{"compound": "Zr2CN", "space_group": "P4/mmm", "method": "PBE", "remark": "doubtful: it includes the strain energy of another functional's geometry", "enthalpy of formation [eV atom⁻¹]": -1.4}
{"compound": "ZnSiS3", "space_group": "R3m", "method": "PET-OMat-S (machine-learned potential)", "remark": "doubtful: it includes the strain energy of another functional's geometry", "enthalpy of formation [eV atom⁻¹]": -0.4}
{"compound": "ZnCd3O4", "space_group": "P-43m", "method": "PBEsol+D3(BJ)", "remark": "doubtful: it includes the strain energy of another functional's geometry", "enthalpy of formation [eV atom⁻¹]": -1.1}
{"compound": "Y3Ga2InN6", "space_group": "Cm", "method": "PBEsol", "enthalpy of formation [eV atom⁻¹]": -0.9}
{"compound": "ordered Cd0.625Zn0.375S0.5Se0.5", "space_group": "Cm", "method": "MACE-MPA-0 (machine-learned potential)", "enthalpy of formation [eV atom⁻¹]": -0.6}
{"compound": "ordered Na0.75Li0.25NbN2", "space_group": "R-3m", "method": "MACE-MPA-0 (machine-learned potential)", "enthalpy of formation [eV atom⁻¹]": -0.8}
{"compound": "ScLaBiAlO6", "space_group": "R3", "method": "LDA", "enthalpy of formation [eV atom⁻¹]": -3.2}
{"compound": "In4Sb3N", "space_group": "P-43m", "method": "rev-vdW-DF2", "enthalpy of formation [eV atom⁻¹]": 0.1}
{"compound": "Ga3PAs2", "space_group": "Pmn21", "method": "PBEsol", "enthalpy of formation [eV atom⁻¹]": -0.3}
{"compound": "B6P5As", "space_group": "Cm", "method": "PET-MAD-S 1.6+D3(BJ) (machine-learned potential)", "enthalpy of formation [eV atom⁻¹]": -0.4}
{"compound": "C40 niobium disilicide", "measured": "formation enthalpy = -161 kJ/mol (give or take 0.017, at 298 K)", "method": "PBEsol", "enthalpy of formation [eV atom⁻¹]": -0.7}
{"compound": "Mn3Fe3Co2", "space_group": "P-4m2", "method": "LDA", "remark": "doubtful: it includes the strain energy of another functional's geometry", "enthalpy of formation [eV atom⁻¹]": 0.1}
{"compound": "Pt2GeSi", "space_group": "Pmc21", "method": "PBEsol", "enthalpy of formation [eV atom⁻¹]": -0.6}
{"compound": "WMoS2Se2", "space_group": "Pm", "system": "sheet, 1 layer", "method": "PET-OMat-S+D3(BJ) (machine-learned potential)", "enthalpy of formation [eV atom⁻¹]": -0.7}
{"compound": "In6As5Sb", "space_group": "P3m1", "method": "PBEsol", "enthalpy of formation [eV atom⁻¹]": -0.2}
{"compound": "ordered InAl0.5Ga0.5S3", "space_group": "R3", "method": "r2SCAN", "remark": "doubtful: it includes the strain energy of another functional's geometry", "enthalpy of formation [eV atom⁻¹]": -0.8}
{"compound": "lithium gallium selenide", "space_group": "R3m", "method": "PET-OMAD-S+D3(BJ) (machine-learned potential)", "enthalpy of formation [eV atom⁻¹]": -0.8}
{"compound": "lanthanum titanium trioxide", "space_group": "I4/mcm", "method": "MACE-MPA-0 (machine-learned potential)", "enthalpy of formation [eV atom⁻¹]": -3.4}
{"compound": "SrHBr", "space_group": "P4/nmm", "method": "PW91", "remark": "doubtful: it includes the strain energy of another functional's geometry", "enthalpy of formation [eV atom⁻¹]": -1.5}
{"compound": "LuScSi2O7", "space_group": "C2", "method": "r2SCAN", "remark": "doubtful: it includes the strain energy of another functional's geometry", "enthalpy of formation [eV atom⁻¹]": -3.5}
{"compound": "SnGeSb2Te5", "space_group": "Cm", "method": "PW91", "remark": "doubtful: it includes the strain energy of another functional's geometry", "enthalpy of formation [eV atom⁻¹]": -0.1}
{"compound": "CrMnP2S6", "space_group": "C2", "method": "rev-vdW-DF2", "enthalpy of formation [eV atom⁻¹]": -0.5}
{"compound": "Ga5AlSb4As2", "space_group": "C2", "method": "PBE", "enthalpy of formation [eV atom⁻¹]": -0.2}
{"compound": "Sn3ZnO4", "space_group": "Pmm2", "method": "PBEsol", "remark": "doubtful: it includes the strain energy of another functional's geometry", "enthalpy of formation [eV atom⁻¹]": -1.3}